Simulation summary

| crystal | symmetry | measured | method | theoretical largest spacing between adjacent energy levels near the Fermi level [eV] | theoretical E_gap (HOMO-LUMO) [eV] |
|---|---|---|---|---|---|
| BiTaO4 | P-1 | band gap 2.77 eV (powder, UV-visible diffuse reflectance) | WC | 2.767 | 2.767 |